First-principles data

compound, space group, system, functional, remark, result, experimental value
amorphous HfO₂ with 6.7 OH per 100 Å² of surface, -, "reaction O-H* + HfCl4 → O-HfCl3* + HCl at a full inhibitor layer of hexanethiol (bound by HexSH + OH* → C6H13S* + H2O; 4.2 per nm²), less one molecule per cell,, 1.19 nm² periodic slab model", r²SCAN+rVV10, not checked against measurements; a higher saddle may lie on the way; an unconfirmed saddle; one patch of a glass that a learned potential made, "transition-state energy referenced to the reactants at infinite separation -1.18 eV; ETS − EIS, with the adsorbed state as initial state (IS) 0.74 eV; change in transition-state energy due to the inhibitor (inhibited − uninhibited, most favorable site on each) 0.47 eV", -
third transition state in the aqueous cleavage of the Si-Si bond of SiH2(OH)-Si(SiH3)3 (a cluster model of silicon) by HF2⁻, -, "3 further explicit waters, etchant at 1 mol/L, associative path; at this point: H transfer", B3LYP-D4/C-PCM, -, internuclear distance of the scissile Si–Si bond to the leaving group 4.112 angstrom; imag. freq. (abs. value) 1179 cm⁻¹, -
"Cu native-oxide surrogate, Cu₂O(100) with 5.6 bridging OH per square nanometer", -, "reaction O-[C3H9Si]* + MoCl5 → O-MoCl4* + [C3H9Si]Cl at a full inhibitor layer of (dimethylamino)trimethylsilane (bound by SiMe3(NMe2) + H* → SiC3H9* + C2H7N; 2.8 per nm²), 1.43 nm² periodic slab model", r²SCAN+rVV10, an unconfirmed saddle, Si–Cl distance between the reacting atoms in the transition state 2.36 angstrom; Mo–O distance between the reacting atoms in the transition state 2.03 angstrom; Si–O distance between the reacting atoms in the transition state 2.07 angstrom; Mo–Cl distance between the reacting atoms in the transition state 2.43 angstrom, -
gas-phase dissociation SiF3(OMe) → SiF2(OMe) + F, -, -, ωB97M-V//ωB97X-D3(BJ), not checked against measurements, bond dissociation energy D_0 7.05 eV, -
amorphous In-Zn oxide (In:Zn = 2:1), -, "In atom (neighbours O at 2.05, 2.08, 2.16, 2.19 and 2.21 Å; nearest metal In at 3.04 Å; 2.76 Å from the defect) at an O vacancy (charge +2; the missing O was bonded to 3 In; nearest metals In at 2.2 Å, In at 2.2 Å, In at 2.8 Å, In at 3.3 Å and In at 3.6 Å)", DFT (r2SCAN), "such values missed their lab check, which had only other elements; a learned potential made the glass; includes a lasting rearrangement of the glass", ¹¹⁵In NQCC (C_Q) 168 MHz; asymmetry parameter of the nuclear quadrupole interaction 0.34, -
elementary step CH₃NH₂* → CH₃* + NH₂* on Si-terminated PtSi(011) (b < a < c setting), -, -, RPBE//rev-vdW-DF2, not checked against measurements, ΔE_rxn (species adsorbed separately) -1.38 eV, -
O-vacancy defect in an a-In-Zn-O film composition of In:Zn = 1:5 (atomic), -, "150-atom supercell, sample 1", DD-PBE0, a learned potential made the glass; not checked against measurements; corrected for the glass's own relaxation, EC − ε(+2/0) with each charge state at its lowest-energy site 0.14 eV, -
"a free-standing (10-10) film of 12 cation layers cut from α (corundum, R-3c) Al2O3", -, "indexed on a 4.8 × 4.8 × 13.0 Å cell, at -2% biaxial strain, bare", r²SCAN+rVV10, not checked against measurements, "average net cation charge from Bader analysis in cation layer 1 from the surface, mean of both surfaces 2.49 e; average net cation charge from Bader analysis in cation layer 2 from the surface, mean of both surfaces 2.51 e; average net cation charge from Bader analysis in cation layer 3 from the surface, mean of both surfaces 2.51 e; average net cation charge from Bader analysis in cation layer 4 from the surface, mean of both surfaces 2.52 e; average net cation charge from Bader analysis in cation layer 5 from the surface, mean of both surfaces 2.52 e; average net cation charge from Bader analysis in cation layer 6 from the surface, mean of both surfaces 2.52 e", -
the gas-phase reaction TaF4(SH) → TaF4 + SH, -, -, ωB97M-V//PBE0-D3(BJ), not checked against measurements, "bond dissociation enthalpy, ΔH_298 324.3 kJ mol⁻¹; Gibbs free energy change of the reaction at 298 K and 1 bar 279 kJ mol⁻¹; Gibbs free energy change of the reaction at 500 K and 1 bar 248 kJ mol⁻¹; Gibbs free energy change of the reaction at 700 K and 1 bar 217 kJ mol⁻¹", -
Re3N, P-6m2, -, DFT (r2SCAN), -, unit-cell edge length a 2.813 angstrom; c 7.131 angstrom, "a = 2.811, c = 7.154 Å"
LiIrAl2, Fm-3m, r2SCAN structure, r²SCAN with spin–orbit coupling + Boltzmann transport with a constant mean free path, not checked against measurements, "orbital contribution to the transverse MR ratio (3-axis avg., B·λ = 100 T·nm) 0.26 %; orbital contribution to the transverse MR ratio (3-axis avg., B·λ = 1000 T·nm) 14 %; longitudinal orbital MR ratio [ρ(B) − ρ(0)]/ρ(0) at Bℓ = 100 T nm, three-axis mean 0.20 %; longitudinal orbital MR ratio [ρ(B) − ρ(0)]/ρ(0) at Bℓ = 1000 T nm, three-axis mean 9.9 %", -
(0001) surface of ruthenium carrying 8.9 F per nm² on the terrace, -, "etch step *RuF3 + *F → RuF4(g) (the Ru is an adatom, and takes F from the terrace), in-plane supercell area: 1.01 nm2", rev-vdW-DF2//r²SCAN+rVV10, not checked against measurements; the open-shell product is less sure; the path was followed in a higher electronic state, "overall energy barrier, desorption included (largest energy rise from any state to any later state) 3.06 eV", -
GeSi3, P-4m2, "Pb on Si's site, an ordered alloy, on the 2g site with 2 Si + 2 Ge neighbours at a mean 2.38 Å", DFT (r2SCAN), "may be far off, from a poor partition", Bader charge of the Pb atom in charge state 0 0.00 e, -
clean Si(001)-2×1, -, "reaction Si3H8(g) → SiH(SiH3)2* + H* (dissociative adsorption; SiH(SiH3)2 goes to the Ge atom and H to the Si atom) at the two atoms of one dimer (bare Si and bare Ge), 2.36 nm² cell", HSE06-D3(BJ)//r²SCAN+rVV10, r2SCAN+rVV10 missed its lab check on barriers, "surface reaction barrier from the adsorbed reactant, E_act 0.35 eV; apparent barrier referenced to separated reactants -0.74 eV; Ea,rev 2.03 eV; maximum uphill energy along the reaction pathway, from any state to any later one 0.35 eV", -
free pair of neutral scandium and yttrium atoms, -, "lowest-energy state found, μ > 0 for Y(δ+) polarity", scalar-relativistic r²SCAN, -, dipole moment with the atoms 2 Å apart 0.18 D; dipole moment with the atoms 2.2 Å apart 0.19 D; dipole moment with the atoms 2.4 Å apart 1.72 D, -
beta-Ga₂O₃, -, "substitutional carbon impurity at the oxygen site, Wyckoff letter i, multiplicity 4, first shell of 3 Ga, mean neighbour distance 1.87 Å, atoms exchanged with the pure elements", r²SCAN with HSE06 band edges, not checked against measurements, defect formation energy with EF halfway between the VBM and CBM 6.87 eV; defect charge state q (EF at midgap) 0.00 e, -